{"compound": "Cd2TeSe", "space_group": "P-4m2", "method": "r²SCAN+rVV10", "density [g/cm³]": 5.70, "energy above competing phases [meV/atom]": 14, "cohesive energy [eV/atom]": 2.56}
{"compound": "Ge1 Pb1 S2", "space_group": "R3m, rhombohedral", "method": "HSE06", "calculated least direct gap [eV]": 0.66, "calculated band gap with spin-orbit coupling [eV]": 0.46}
{"compound": "Be1 Cu2 Ge1 S4", "space_group": "I-4, tetragonal", "system": "(112) facet", "method": "r2SCAN", "remark": "may be polar", "surface energy [J/m²]": 0.65}
{"compound": "MnSi15(CN2)8N16", "space_group": "P1", "method": "r2SCAN", "remark": "the magnetic order is undecided", "largest atomic moment [μB]": 2.35, "magnetisation [T]": 0.05, "lead of parallel spins over the best other order [meV per magnetic atom]": 0.0}
{"compound": "Ag3 Pt7", "space_group": "Amm2, orthorhombic", "system": "interstitial O (O_i)", "method": "r2SCAN", "binding energy of one added O atom [eV]": -0.98, "volume that one added O atom takes up [Å³]": 12.8, "change of the cell's net moment with one O atom added [μB]": 0.00}
{"compound": "GdTiO3", "space_group": "Pnma", "system": "bands: r2scan, kelvin: 600", "method": "r²SCAN+DMFT on the frontier bands at 600 K", "instantaneous local moment along one axis by DMFT on the frontier bands [μB]": 1}
{"compound": "Cs2AgTaSe4", "space_group": "Fddd", "method": "DD-RSH-CAM with spin-orbit coupling", "calculated excess of the least direct gap over the band gap by DD-RSH-CAM [eV]": 0.14}
{"compound": "Cu1 Ga3 Hf3", "space_group": "C2/m, monoclinic", "method": "r2SCAN", "bulk modulus [GPa]": 137}
{"compound": "Li2BeSiO4 (lithium beryllium silicate)", "space_group": "Pc, monoclinic", "method": "r²SCAN+rVV10", "density [g/cm³]": 2.74, "energy above competing phases [meV/atom]": -37, "cohesive energy [eV/atom]": 5.79, "expt.": "density = 2.69 g/cm³ (liberite, from X-ray cell)"}
{"compound": "CaMnO3 (calcium manganite)", "space_group": "Pnma, orthorhombic", "method": "r²SCAN+U+rVV10", "calculated least direct gap [eV]": 1.32, "expt.": "band gap = 1.55 eV (onset of optical conductivity)"}
{"compound": "NaV2O4", "space_group": "Pnma", "method": "r²SCAN+U", "energy of formation [eV per atom]": -2.44}
{"compound": "Sr2SmNbO6", "space_group": "P21/c", "method": "r2SCAN", "energy of formation [eV per atom]": -3.33}
{"compound": "Ga1 Mg1 Tb1", "space_group": "P-62m, hexagonal", "system": "(20-21) facet", "method": "r²SCAN+rVV10", "surface energy [J/m²]": 1.42}
{"compound": "B2 Ir2 Y1", "space_group": "Fddd, orthorhombic", "method": "r2SCAN", "bulk modulus [GPa]": 210}
{"compound": "Ir1 Y1 Zn2", "space_group": "Cmcm, orthorhombic", "method": "r2SCAN", "net moment [μB per atom]": 0.00}
{"compound": "MnAl2Si", "space_group": "P63/mmc", "system": "(11-20) surface", "method": "r2SCAN", "surface energy [J/m²]": 1.35}